| crystal | space group | system | functional | remark | top zone-centre optical mode [cm⁻¹] | observed |
|---|---|---|---|---|---|---|
| SrLaZnNbO6 | P1 | on the lattice of BaLaZnNbO6 | DFT-HSE06 | without LO-TO splitting | 756 | - |
| antiperovskite Co<sub>4</sub>N | - | +2.4% biaxial strain in the (001) plane | DFT-r2SCAN | without LO-TO splitting | 744 | - |
| LiF2 | P-1 | - | DFT-PBEsol | without LO-TO splitting | 743 | - |
| TiTaCr<sub>4</sub> | F-43m | +1% biaxial strain in the (110) plane | DFT-PBEsol | without LO-TO splitting | 420 | - |
| KBiW<sub>2</sub>O<sub>8</sub> | I-4 | on the lattice of AgBiW2O8 | DFT-r2SCAN | without LO-TO splitting | 937 | - |
| InTi2C | R3m | on the lattice of MgTi2C | DFT-HSE06 | without LO-TO splitting | 651 | - |
| La2Se3 | P-3m1 | - | r2SCAN+D3(BJ) | without LO-TO splitting | 178 | - |
| NaHgSbS<sub>4</sub> | I-4 | - | DFT-r2SCAN | without LO-TO splitting | 374 | - |
| γ-GeTe | - | - | rVV10 | doubtful: a label or description may not fit the structure that was computed; without LO-TO splitting | 140 | GeTe (rhombohedral ferroelectric, R3m): highest zone-centre phonon 127 cm⁻¹ (Raman scattering) |
| MgIrPtZn | F-43m | - | DFT-PBEsol | without LO-TO splitting | 332 | - |
| CaInGeH | P3m1 | - | HISS | without LO-TO splitting | 1213 | - |
| TiRh<sub>2</sub>Al<sub>3</sub> | P4/mmm | - | DFT-PBEsol | without LO-TO splitting | 397 | - |
| NaInGeF6 | P312 | - | PET-MAD-S 1.6 (machine-learned potential) | without LO-TO splitting | 579 | - |
| GaBiSbInO<sub>6</sub> | R3 | at 2 GPa | DFT-PBEsol | without LO-TO splitting | 650 | - |
| PtCoO2 | R-3m | -1.2% biaxial strain in the (0001) plane | PET-MAD-S 1.6 (machine-learned potential) | without LO-TO splitting | 719 | unstrained PtCoO2 (delafossite, R-3m): highest zone-centre phonon 728 cm⁻¹ (A1g, highest of Raman-active modes only, Raman scattering) |
| C2HgN2Te2 | P21/c | - | HSE06+D3 | without LO-TO splitting | 2274 | - |
| Ca<sub>6</sub>S<sub>5</sub>Se | C2/m | at 2 GPa | DFT-r2SCAN | without LO-TO splitting | 285 | - |
| SrCdOTe | P63mc | - | DFT-HSE06 | without LO-TO splitting | 518 | - |
| θ-Al<sub>2</sub>O<sub>3</sub> | C2/m | - | DFT-r2SCAN | without LO-TO splitting | 848 | Al2O3 (corundum, R-3c): highest zone-centre phonon 751 cm⁻¹ (ceramic, Raman backscattering) |
| K<sub>2</sub>TaNbO<sub>6</sub> | Imm2 | +1% biaxial strain in the (010) plane | DFT-r2SCAN | without LO-TO splitting | 906 | - |
| L12 VPd<sub>3</sub> | - | - | DFT-r2SCAN | without LO-TO splitting | 216 | - |
| In<sub>6</sub>AlAs<sub>6</sub>Sb | R3m | - | MACE-MPA-0 (machine-learned potential) | without LO-TO splitting | 319 | - |
| TiCo<sub>2</sub>Al<sub>2</sub> | I4/mmm | at 2 GPa | MACE-MPA-0 (machine-learned potential) | doubtful: it relaxed to a cell whose proportions differ from the given one's by over 8%; without LO-TO splitting | 327 | - |
| Ba<sub>2</sub>WO<sub>5</sub> | Pnma | - | DFT-r2SCAN | without LO-TO splitting | 842 | - |
| Ge2TiF8 | C2/m | - | r2SCAN+rVV10 | without LO-TO splitting | 600 | - |
| Si<sub>3</sub>Ge<sub>7</sub> | R3m | - | DFT-PBEsol | without LO-TO splitting | 467 | - |
| monoclinic ZrO<sub>2</sub> | P2<sub>1</sub>/c | -1.2% uniaxial strain along [010] | DFT-r2SCAN | without LO-TO splitting | 756 | unstrained ZrO2 (monoclinic, P21/c): highest zone-centre phonon 753 cm⁻¹ (powder, Raman spectroscopy) |
| VNbC<sub>2</sub> | P-6m2 | on the lattice of TaNbC2 | DFT-PBEsol | without LO-TO splitting | 660 | - |
| Au2ZnSiS4 | Pmn21 | - | PET-OMAD-S+D3(BJ) (machine-learned potential) | without LO-TO splitting | 530 | - |
| MgCd<sub>2</sub>Be<sub>2</sub>Te<sub>5</sub> | I-4m2 | +2.25% shear strain between [001] and [110] | DFT-r2SCAN | without LO-TO splitting | 458 | - |
| InAl4N5 | R-3m | - | PET-OMat-S+D3(BJ) (machine-learned potential) | without LO-TO splitting | 807 | - |
| 3R graphite (C) | - | +2% uniaxial strain along [11-20], other dimensions held | GFN1-xTB (tight binding) | without LO-TO splitting | 1449 | unstrained C (diamond, Fd-3m): highest zone-centre phonon 1332 cm⁻¹ (single crystal, Raman) |